First-principles data

ZrPd5As (P4/mmm) / DFT-HSE06 / density of states within about 0.2 eV of the Fermi energy 0.295 states/eV per atom
Al2 Ga1 N3 (#164), at 8 GPa / DFT-r2SCAN / wavenumber of the lowest-lying optical phonon at the Brillouin zone centre (negative if imaginary) 183.5 1/cm / isotropic average of the lattice thermal conductivity tensor at 300 K 30.19 W/(m K) / phonon thermal conductivity κph in the plane normal to c at 300 K 31.82 W/(m K) / c-axis phonon thermal conductivity κph at T = 300 K 26.93 W/(m K) / isotopically pure lattice thermal conductivity κ_pure at 300 K, averaged over x, y and z 30.46 W/(m K)
D03 Fe₃Ge, +1.2% uniaxial strain along [111] / DFT-r2SCAN / density of states within about 0.2 eV of the Fermi energy 0.798 states/eV per atom / average vF 3.508 10⁵ m/s / spin polarization near the Fermi level -52.25 % / largest atomic spin magnetic moment 2.710 Bohr magnetons / E_strain 1.135 meV/atom / uniaxial tensile stress (negative in compression) 2.611 GPa [experiment: unstrained Fe3Ge (Pm-3m): ordered moment 2.2 μB (for Fe, magnetization and Mossbauer spectroscopy)]
ordered Cu₂Sn₀.₅Si₀.₅S₃ (#8) / DFT-r2SCAN / wavenumber of the lowest-lying optical phonon at the Brillouin zone centre (negative if imaginary) 61.49 1/cm
ordered FrMnBr₀.₅Cl₂.₅ (#38) / LDA+U (remark: not the ground state) / net magnetic moment μ 1.0 μB/atom
V3 Zn1 (#223) / DFT-r2SCAN / calculated bandgap energy 0.0 eV
Hf3SeS5 (R3) / r2SCAN+D3(BJ) / wavenumber of the lowest-lying optical phonon at the Brillouin zone centre (negative if imaginary) 57.55 1/cm
Ag1 Al1 Mg2 Se4 (#121) / PET-OMAD-S (machine-learned potential) / C44 20.31 GPa / Poisson's ratio from the Hill-averaged bulk and shear moduli 0.359 / aggregate compressional wave velocity VP 4.203 km s⁻¹ / isotropic aggregate VS 1.969 km s⁻¹ / Debye temperature derived from elastic moduli 225.4 K
Cs4Ba3SrAs2Sb2 (Fmm2) / DFT-r2SCAN / formation energy -1.0 eV/atom
Hf1 Mg1 Rh1 Ru1 (#216) / DFT-HSE06 / C44 78.42 GPa / Poisson's ratio from the Hill-averaged bulk and shear moduli 0.289 / aggregate compressional wave velocity VP 5.156 km s⁻¹ / isotropic aggregate VS 2.808 km s⁻¹ / Debye temperature derived from elastic moduli 371.9 K
Ge3 Si2 Sn1 (#8), +2% biaxial strain in the (001) plane, other dimensions held / DFT-HSE06 / calculated bandgap energy 0.7 eV
ordered Sr₀.₅Ca₀.₅Rh₂Sn₂ (#65), -1.5% uniaxial strain along [001] / PET-OMAD-S (machine-learned potential) / wavenumber of the lowest-lying optical phonon at the Brillouin zone centre (negative if imaginary) 39.85 1/cm
Fe1 Nb5 (#123) / DFT-r2SCAN / density of states within about 0.2 eV of the Fermi energy 1.014 states/eV per atom / spin polarization near the Fermi level 9.57 % / largest atomic spin magnetic moment 2.100 Bohr magnetons
TaSi2 (Cmcm), on the lattice of HfSi2 / DFT-r2SCAN / wavenumber of the lowest-lying optical phonon at the Brillouin zone centre (negative if imaginary) 47.80 1/cm
As4 O3 Rh4 S1 (#8) / MACE-MPA-0 (machine-learned potential) / formation energy -0.6 eV/atom
Al2 N4 Sc1 Y1 (#10) / mBJ / calculated minimum direct band gap 1.624 eV
Au1 Cu1 Ga2 O4 (#187) / LDA+U (remark: doubtful: the gap is so narrow that the bands may be inverted) / conduction-band effective mass 0.41 mₑ
Al1 Cu1 Ti1 Zn1 (#47) / DFT-HSE06 (remark: doubtful: it relaxed to a cell whose proportions differ from the given one's by over 8%) / wavenumber of the lowest-lying optical phonon at the Brillouin zone centre (negative if imaginary) 118.4 1/cm
Al1 Fe1 Mn1 W1 (#216), -1% biaxial strain in the (001) plane / DFT-r2SCAN / ρ 11.00 g cm⁻³ / mean nearest-neighbor separation 2.508 Å / minimum distance from W to its nearest neighbors 2.508 Å / largest W–ligand distance in the first coordination shell 2.508 Å / strain component in the direction normal to (001) 0.693 %
B1 Ru1 (#187), -2% biaxial strain in the (10-10) plane / SG4 / volume per atom 10 Å³ per atom
MnPt8 (I4/mmm), +2.25% shear strain between [100] and [001] / DFT-r2SCAN / density of states within about 0.2 eV of the Fermi energy 0.944 states/eV per atom / spin polarization near the Fermi level 14.52 % / largest atomic spin magnetic moment 4.121 Bohr magnetons / E_strain 2.614 meV/atom / shearing stress 2.462 GPa
Ag1 Ca1 Cd1 Si2 (#119) / DFT-r2SCAN (remark: without LO-TO splitting) / maximum zone-center phonon frequency (no LO-TO splitting) 467 1/cm
Fe1 Ni3 (#139), on the lattice of FePd3 / DFT-r2SCAN / net magnetic moment μ 1.4 μB/atom [experiment: unstrained Fe0.25Ni0.75 (Pm-3m): saturation moment per atom 1.22 μB (single crystal, 300 K, atomically ordered, volume magnetization)]
Mg3HgO4 (R-3m) / DFT-r2SCAN / volume per atom 10 Å³ per atom